{"compound": "orthorhombic YWB₄", "space_group": "Pbam", "method": "r2SCAN meta-GGA", "lattice constant a [angstrom]": 6.033, "b lattice parameter [angstrom]": 11.65, "c-axis length [angstrom]": 3.619, "experimental value": "a = 6.03, b = 11.651, c = 3.606 Å (single crystal, single-crystal X-ray diffraction, on the paper's own axes)"}
{"compound": "Ni2CuIn", "space_group": "I-4m2", "system": "(100) surface, 3.7 Å film", "method": "HSE06 hybrid DFT", "calculated Eg [eV]": 0.00}
{"compound": "Be2Ge2P3Sb", "space_group": "C2", "method": "r2SCAN meta-GGA", "incompressibility [GPa]": 81}
{"compound": "cubic CaY₆Se₈", "space_group": "Fm-3m", "system": "sulfur substituting for selenium (SSe) (5-fold site), 6.25% S-doped", "method": "TASK", "remark": "doubtful", "density of electronic states g(E) within roughly 0.4 eV on either side of the Fermi level [states/eV per atom]": 0.287}
{"compound": "trigonal Cs₃Cl₂Br(11-20) surface", "space_group": "P-3m1", "system": "9.9 Å thick", "method": "GGA-PBEsol", "E_vac − E_CBM [eV]": 1.30}
{"compound": "cubic KF", "space_group": "Pm-3m", "system": "oxygen substituting for fluorine (OF), substitution level 1/16", "method": "DFT-LDA", "net spin magnetic moment per cell [μB]": 1, "maximum atom-resolved spin moment [μB]": 0.923}
{"compound": "orthorhombic Cd₅Se₃Te₂", "space_group": "Imm2", "method": "r2SCAN meta-GGA", "cell volume per atom [A^3/atom]": 31.3}
{"compound": "rhombohedral V₃Mo₄", "space_group": "R-3", "system": "neutral vanadium vacancy defect (Va_V), calculated in a cell of 28 atoms", "method": "GGA-PBEsol", "density of electronic states g(E) within roughly 0.4 eV on either side of the Fermi level [states/eV per atom]": 0.810}
{"compound": "hexagonal LaPd₂Ga(10-10) surface", "space_group": "P6₃/mmc", "system": "7.6 Å thick", "method": "vdW-DF3-opt1", "remark": "doubtful: it includes the strain energy of another functional's geometry", "surface energy γ [J m⁻²]": 1.57}
{"compound": "Mn₂Pt₅Zn", "system": "slab cut parallel to the (100) plane, around 8 Å thick, {110} surface in the parent cubic setting, substitutional Fe on the outermost Mn sites", "method": "r2SCAN meta-GGA", "calculated Eg [eV]": 0.00}
{"compound": "NbMo4", "space_group": "I4/m", "system": "(100) surface, 7.1 Å film", "method": "SCAN+rVV10", "E_vac − EF [eV]": 4.35}
{"compound": "La2Ir4GeSi3", "space_group": "P-4m2", "system": "neutral La vacancy, 30-atom cell, from the pure elements", "method": "r2SCAN meta-GGA", "E_form [eV]": 4.70}
{"compound": "TaAg4", "space_group": "I4/m", "method": "HSE06 hybrid DFT", "formation enthalpy [eV atom⁻¹]": 0.45}
{"compound": "tetragonal Hg₄ZnS₅(100) surface", "space_group": "I-4m2", "system": "8.1 Å thick", "method": "GGA-PBEsol", "ionization potential (IP) [eV]": 5.53}
{"compound": "rhombohedral TiVWCo₉", "space_group": "R3m", "method": "MS-B86bl", "density of electronic states g(E) within roughly 0.4 eV on either side of the Fermi level [states/eV per atom]": 0.796}
{"compound": "monoclinic Hf₂Nb₄C₃", "space_group": "C2/m", "method": "HSE06 hybrid DFT", "density of electronic states g(E) within roughly 0.4 eV on either side of the Fermi level [states/eV per atom]": 0.275, "mixing energy relative to Nb₂C and Hf₂C in the P-3m1 structure [meV per atom]": 3.743}
{"compound": "tetragonal Sr₂Pd", "space_group": "I4/mmm", "system": "lithium substituting for palladium (LiPd), substitution level 1/9", "method": "r2SCAN meta-GGA", "substitution energy E_sub [eV]": 1.46}
{"compound": "orthorhombic AgInTe₂(010) surface", "space_group": "Pna2₁", "system": "4.5 Å thick", "method": "GGA-PBEsol", "surface energy γ [J m⁻²]": 0.26}
{"compound": "monoclinic Au₄Cu₅Zn(100) surface", "space_group": "C2/m", "system": "13.4 Å thick", "method": "HSE06 hybrid DFT", "E_vac − EF [eV]": 4.61}
{"compound": "PtNi5Sn2", "space_group": "I4/mmm", "method": "r2SCAN meta-GGA", "density of electronic states g(E) within roughly 0.4 eV on either side of the Fermi level [states/eV per atom]": 0.684}
{"compound": "monoclinic NiCu₃Al", "space_group": "Cm", "method": "WC", "net magnetic moment μ [μ_B/atom]": 0.03}
{"compound": "YAu4Sn", "space_group": "P4/mmm", "method": "HSE06 hybrid DFT", "density of electronic states g(E) within roughly 0.2 eV on either side of the Fermi level [states/eV per atom]": 0.309}
{"compound": "Fe3Ge", "space_group": "Fm-3m", "system": "Cu substituting for Fe (next to 8 Fe), 8.33% Cu", "method": "GGA-PBEsol", "lattice constant a [angstrom]": 5.637, "average distance from the dopant site to its 8 nearest neighbors [angstrom]": 2.436, "ΔV_atom/V_atom [%]": 0.298}
{"compound": "monoclinic Zr₂Ta₃Si₄(010) surface", "space_group": "P2₁/c", "system": "10.2 Å thick", "method": "r2SCAN+SOC", "E_vac − EF [eV]": 3.60}
{"compound": "tetragonal HfTiNi₂Cu₂In₂", "space_group": "P-4m2", "system": "tin substituting for indium (SnIn) (site 1 of 2), substitution level 1/8", "method": "r2SCAN meta-GGA", "substitution energy E_sub [eV]": -0.17}
{"compound": "orthorhombic PtNi₅Al₆", "space_group": "Cmmm", "system": "neutral nickel vacancy defect (VNi) (site 3 of 3), 36-atom cell, μi = μi(pure element)", "method": "r2SCAN+rVV10", "E_form [eV]": 0.92}
{"compound": "MgCd2S2Te", "space_group": "Cm", "method": "GGA-PBEsol", "Hill-averaged shear modulus GH [GPa]": 15.77, "Hill-averaged Young's modulus [GPa]": 43.00, "νH": 0.363, "longitudinal wave speed cL in a polycrystal [km/s]": 4.029, "transverse wave speed cT in a polycrystalline solid [km/s]": 1.869, "Debye temperature from elastic constants [K]": 208.8}
{"compound": "orthorhombic ScPdP", "space_group": "Pnma", "method": "MACE-MPA-0 (machine-learned potential)", "incompressibility [GPa]": 143}
{"compound": "BaZnSn2", "space_group": "Cmcm", "system": "(001) surface, 9.5 Å film", "method": "mBEEF", "density of electronic states g(E) within roughly 0.2 eV on either side of the Fermi level [states/eV per atom]": 0.453}
{"compound": "monoclinic TaMo₃(100) surface", "space_group": "C2/m", "system": "7.9 Å thick", "method": "vdW-DF3-opt2", "remark": "doubtful: it includes the strain energy of another functional's geometry", "surface energy γ [J m⁻²]": 3.66}
{"compound": "alpha-cristobalite GeO₂(101) surface", "system": "12.3 Å thick", "method": "HISS", "calculated Eg [eV]": 6.15, "experimental value": "bulk GeO2 (rutile, P42/mnm): band gap = 4.68 eV (10 K, optical absorption)"}
{"compound": "hexagonal Cr₃Fe₃GeAs₂", "space_group": "P-62m", "method": "r2SCAN meta-GGA", "remark": "doubtful: it relaxed to a cell whose proportions differ from the given one's by over 8%", "net magnetic moment μ [μ_B/atom]": 1.83}